Simulation summary

crystal & symmetry & case & method & remark & result & observed \\
\hline
BeZn2SSe2 (11-20) & P3m1 & 7.6 Å film & r2SCAN+D4 & - & E_vac − E_CBM 3.11 eV & - \\
In3GaO6 & R3 & - & DFT-PBE & - & calculated VBM–CBM gap 1.43 eV & - \\
Al6P2As3Sb (010) & Cm & 6.1 Å film & DFT-r2SCAN & - & calculated VBM–CBM gap 1.19 eV & - \\
Sn2SiGe3 & P3m1 & - & DFT-PBEsol & - & density of electronic states g(E) within roughly 0.4 eV on either side of the Fermi level 0.093 states/eV per atom & - \\
zinc-blende AlAs & F-43m & neutral As-on-Al antisite, 32-atom cell & DFT-PBEsol & doubtful & calculated largest gap near E_F 0.369 eV & undoped AlAs (F-43m): band gap 2.2 eV (0 K) \\
hexagonal Gd2O3 & - & - & DFT-PBEsol & - & largest local spin magnetic moment μ_spin 6.759 Bohr magnetons & - \\
YNi2B2C (100) & I4/mmm & 5.3 Å film & DFT-PBEsol & - & density of electronic states g(E) within roughly 0.2 eV on either side of the Fermi level 0.507 states/eV per atom & - \\
Nb3CN2 & Amm2 & - & PET-OMat-S (machine-learned potential) & - & ΔE_f -0.86 eV/atom & - \\
Ru2Pt (010) & Immm & 3.8 Å film & LDA+SOC & - & work function Φ 5.50 eV & - \\
ThPt2Si2 & P4/nmm & - & SevenNet-l3i5 (machine-learned potential) & - & average volume per atom 18.1 Å³/atom & - \\
B20 CoGe & P213 & (001) surface, 4.6 Å film & DFT-PBEsol & - & surface energy per unit area 1.56 J/m² & - \\
orthorhombic RuB2 & - & Fe_Ru center, 1 in 8 & revTPSS & - & density of electronic states g(E) within roughly 0.4 eV on either side of the Fermi level 0.269 states/eV per atom & - \\
AlGa2Nb3N8 & Pm & - & rev-vdW-DF2 & - & ΔE_f -0.78 eV/atom & - \\
Pb2ZrTiO6 & Pmm2 & Cl substituting for O (next to 2 Ti), 1 in 24 & DFT-PBEsol & - & unit-cell parameter a 4.154 angstrom; lattice parameter b 7.994 angstrom; unit-cell parameter c 4.203 angstrom; average of the 2 shortest interatomic distances from the doping site 2.464 angstrom; volumetric strain based on volume per atom 2.714 % & - \\
Ga2Al3As3Sb2 & Cm & V_Sb⁰ center (next to 4 Al), 30-atom cell & DFT-r2SCAN & doubtful: the moment doesn't fit the electron count, so bands are partly filled on this k-mesh & total spin moment m_s of the cell 0.546 Bohr magnetons; largest local spin magnetic moment μ_spin 0.058 Bohr magnetons & - \\
Al5PAs4 (11-20) & R3m & 8.0 Å film & rev-vdW-DF2 & - & E_vac − E_CBM 4.39 eV & - \\
Ge2Si & C2/m & V_Ge⁰ center (next to 3 Ge and 1 Si), under +0.5% of biaxial strain in the (001) plane ({311} on the underlying cubic axes), 36-atom cell, Ge-rich & rSCAN & doubtful: it includes the strain energy of another functional's geometry & formation energy E_f 3.05 eV & - \\
InGaO3 & R-3 & - & DFT-PBE & - & ΔE_f -1.67 eV/atom & - \\
body-centered cubic Ta & - & - & DFT-r2SCAN & - & ν_VRH 0.352; longitudinal sound speed in the polycrystalline material 4.194 km/s; polycrystalline shear wave velocity 2.005 km/s; θ_D from elastic constants 255.4 K & Poisson's ratio 0.35 (bcc, soft annealed), longitudinal speed of sound 4.19 km/s (polycrystal, ambient reference value in a shock-compression study), transverse speed of sound 2 km/s (293 K), Debye temperature 245 K (bcc, 298 K) \\
MgZn3O4 (11-20) & P3m1 & 8.1 Å film & DFT-HSE06 & - & E_vac − E_CBM 3.63 eV & - \\
Na3Sb & Immm & - & DFT-PBEsol & - & calculated VBM–CBM gap 0.50 eV & Na3Sb (hexagonal, P63/mmc): band gap 1.1 eV (n-type photocathode) \\
InTe & R3m & two-dimensional structure, 3 layers & HSE06@PBE & - & calculated VBM–CBM gap 1.15 eV & InTe (P63/mmc): band gap 1.8 eV (film, 2 layers, scanning tunnelling spectroscopy) \\
CaHfTe3 & Pnma & - & DFT-PBE & - & average volume per atom 31.1 Å³/atom & - \\
Ga2AlPAs2 & P3m1 & - & DFT-PBE & - & calculated VBM–CBM gap 0.77 eV & - \\